According to OFR2, Nb$_8$Mn in I4/mmm has a density of states within about 0.2 eV of the Fermi energy of 1.204 states/eV per atom.
According to mTASK, a sheet of In$_2$Si$_2$P$_3$Br$_3$ (remark: doubtful) has an ionisation energy of 6.00 eV.
At the DFT (r2SCAN) level, layered perovskite strontium pyroniobate in Cmc2$_1$ shows an electron effective mass of 1.07 mₑ.
According to SevenNet-l3i5 (machine-learned potential), Ge2ZrSnO6 in Pm has a formation enthalpy of -1.76 eV per atom.
According to hybrid DFT (HSE06), FeGa6Ge2 in P-62m has a mean atomic volume of 16.5 Å^3/atom.
According to r2SCAN+D3(BJ), PtV$_2$SnS$_8$ in P2/m has a magnetic moment per atom of 0.18 μB/atom.
At the PET-OMat-S (machine-learned potential) level, PdBiSn in R3m shows a lowest ω$_{opt}$(Γ) (< 0 if imaginary) of 57.88 1/cm.
According to MS-PBEl, Ba$_2$SrAlO in P4/mmm has a calculated electronic band gap of 0.00 eV.
According to PET-OMat-S (machine-learned potential), MoFe$_8$ in I4/mmm (remark: without LO-TO splitting) has a top zone-centre optical mode of 252 1/cm.
According to HSE06+D3(BJ), C$_5$H$_6$O$_2$ in P2$_1$/c (remark: doubtful: the cell isn't fully relaxed) has a lowest ω$_{opt}$(Γ) (< 0 if imaginary) of 22.69 1/cm.
According to WC, Pb$_3$ZnSe$_2$Te$_2$ in Pmm2 has a calculated electronic band gap of 0.53 eV.
At the DFT (r2SCAN) level, beta-chromium heminitride (uniaxial strain ∥ [1-100]: +3%) shows a mean atomic volume of 9.7 Å^3/atom. Experiment gives unstrained Cr2N (P-31m) a volume of 9.97 Å³/atom (diffraction).
At the hybrid DFT (HSE06) level, Ca$_2$ZrS$_2$Se$_2$ in I4/mmm (P = 3 GPa) shows a calculated smallest direct gap of 0.720 eV.
At the DFT (PBEsol) level, FeCo4Pt in F-43m (on the lattice of NbCo4Pt) shows a density of states within about 0.2 eV of the Fermi energy of 1.324 states/eV per atom, a near-E$_F$ spin polarization of -79.32 %, a Hill-averaged shear modulus G$_H$ of 72.55 GPa, a VRH-averaged elastic modulus E of 193.1 GPa, a single-crystal elastic constant C11 of 275.6 GPa and a single-crystal elastic constant C12 of 148.0 GPa.
According to DFT (r2SCAN), NbWCo$_8$ in P4/m has an optical reflectivity at a wavelength of 589 nm of 57.98 %, a refractive index n (λ = 589 nm) of 4.414, a k at 589 nm of 3.565, a refractive index n (λ = 193 nm) of 0.943 and a k at 193 nm of 2.233.
According to DFT (r2SCAN), BaSrRu$_2$O$_6$ in Imm2 has a ρ of 6.890 g cm⁻³, a ⟨d$_{NN}$⟩ of 2.118 Å, a lattice constant a of 5.619 Å, a b lattice parameter of 7.933 Å, a unit-cell parameter c of 5.657 Å and a Ru-site bond length averaged over the 6 nearest neighbours of 2.001 Å.